tetragonal CaGeCl4 (P4/nmm)
functional: rev-vdW-DF2
a-axis length: 5.109 Å
lattice parameter c: 11.03 Å
ρ: 2.936 g/cm^3
average nearest-neighbour interatomic distance: 2.636 Å

Si2As3PO14 (P1)
functional: DFT (PBEsol)
a-axis length: 4.494 Å
b: 6.492 Å
lattice parameter c: 7.387 Å
ρ: 4.269 g/cm^3
average nearest-neighbour interatomic distance: 1.659 Å
shortest Si–neighbor distance in the first coordination shell: 1.762 Å

orthorhombic LiCoHfO4 (Imma)
functional: PBE+U
a-axis length: 5.850 Å
b: 6.332 Å
lattice parameter c: 8.283 Å

Sn2S2SeTe (P3m1), P3m1 order with 40% unlike pairs
functional: PBE+D3(BJ)
a-axis length: 3.801 Å
lattice parameter c: 11.99 Å
ρ: 5.625 g/cm^3
average nearest-neighbour interatomic distance: 2.695 Å

orthorhombic ordered Nb0.5Ta0.5TiSi2 (Pmmm), at 16 GPa
functional: r2SCAN meta-GGA
a-axis length: 3.485 Å
b: 4.309 Å
lattice parameter c: 7.387 Å
ρ: 7.214 g/cm^3
average nearest-neighbour interatomic distance: 2.519 Å

rhombohedral GeSb2S4 (R3m), +3% uniaxial strain along [11-20]
functional: rev-vdW-DF2
a-axis length: 3.866 Å
lattice parameter c: 37.31 Å
ρ: 4.500 g/cm^3
average nearest-neighbour interatomic distance: 2.647 Å
shortest S–neighbor distance in the first coordination shell: 2.500 Å
longest center-to-vertex distance in the S coordination polyhedron: 2.926 Å

cubic Ga4Sb3Bi (P-43m)
functional: DFT (PBE)
a-axis length: 6.272 Å
ρ: 5.741 g/cm^3
average nearest-neighbour interatomic distance: 2.710 Å
shortest Ga–neighbor distance in the first coordination shell: 2.703 Å
longest center-to-vertex distance in the Ga coordination polyhedron: 2.756 Å

hexagonal Ti3AlC2 (P63/mmc), -1% biaxial strain in the (0001) plane
functional: r2SCAN meta-GGA
a-axis length: 3.041 Å
lattice parameter c: 18.72 Å
ρ: 4.309 g/cm^3
average nearest-neighbour interatomic distance: 2.223 Å
shortest Al–neighbor distance in the first coordination shell: 2.889 Å
longest center-to-vertex distance in the Al coordination polyhedron: 3.041 Å
experiment: unstrained Ti3AlC2 (MAX phase, P63/mmc): a = 3.07, c = 18.57 Å; unstrained Ti3AlC2 (P63/mmc): density 4.21 g/cm³

tetragonal Ta2Nb2CN3 (I4/mmm), at 10 GPa
functional: r2SCAN meta-GGA
a-axis length: 4.383 Å
lattice parameter c: 8.771 Å
ρ: 11.86 g/cm^3
average nearest-neighbour interatomic distance: 2.172 Å

trigonal Pb3P2As4Cl4 (P3m1)
functional: rev-vdW-DF2
a-axis length: 6.407 Å
lattice parameter c: 9.771 Å
ρ: 5.379 g/cm^3
average nearest-neighbour interatomic distance: 2.408 Å
shortest Cl–neighbor distance in the first coordination shell: 2.122 Å
longest center-to-vertex distance in the Cl coordination polyhedron: 2.599 Å

Re3B (Cmcm), at 5 GPa
functional: r2SCAN meta-GGA
a-axis length: 2.886 Å
b: 9.317 Å
lattice parameter c: 7.257 Å
ρ: 19.38 g/cm^3
average nearest-neighbour interatomic distance: 2.220 Å
shortest Re–neighbor distance in the first coordination shell: 2.206 Å
experiment: Re3B (Cmcm): a = 2.89, b = 9.313, c = 7.258 Å (diffraction, on the paper's own axes); Re3B (orthorhombic, Cmcm) at ambient pressure: density 19.36 g/cm³ (theoretical density)

PtMoTe4 (P-6m2), -2% biaxial strain in the (0001) plane
functional: rev-vdW-DF2
a-axis length: 3.575 Å
lattice parameter c: 13.62 Å
ρ: 8.829 g/cm^3
average nearest-neighbour interatomic distance: 2.732 Å
shortest Pt–neighbor distance in the first coordination shell: 2.725 Å
longest center-to-vertex distance in the Pt coordination polyhedron: 2.725 Å

trigonal ordered WS0.75Se1.25 (P3m1), -1% biaxial strain in the (0001) plane
functional: PBE+D3(BJ)
a-axis length: 3.196 Å
lattice parameter c: 25.17 Å
ρ: 9.145 g/cm^3
average nearest-neighbour interatomic distance: 2.476 Å
shortest Se–neighbor distance in the first coordination shell: 2.520 Å
longest center-to-vertex distance in the Se coordination polyhedron: 2.527 Å

hexagonal ordered InSe0.5S0.5 (P-6m2), +0.8% biaxial strain in the (0001) plane
functional: PBE+D3(BJ)
a-axis length: 3.976 Å
lattice parameter c: 16.33 Å
ρ: 5.061 g/cm^3
average nearest-neighbour interatomic distance: 2.599 Å
shortest In–neighbor distance in the first coordination shell: 2.555 Å
longest center-to-vertex distance in the In coordination polyhedron: 2.793 Å

LaFeNi4 (P-6m2), +2.4% biaxial strain in the (11-20) plane
functional: DFT (PBEsol)
a-axis length: 5.019 Å
lattice parameter c: 4.009 Å
ρ: 8.354 g/cm^3
average nearest-neighbour interatomic distance: 2.512 Å
shortest Fe–neighbor distance in the first coordination shell: 2.447 Å
longest center-to-vertex distance in the Fe coordination polyhedron: 2.499 Å

HfPdSe4 (P2/m)
functional: rev-vdW-DF2
a-axis length: 5.879 Å
b: 3.752 Å
lattice parameter c: 6.170 Å
ρ: 7.334 g/cm^3
average nearest-neighbour interatomic distance: 2.588 Å
β (conventional cell): 91.52 degrees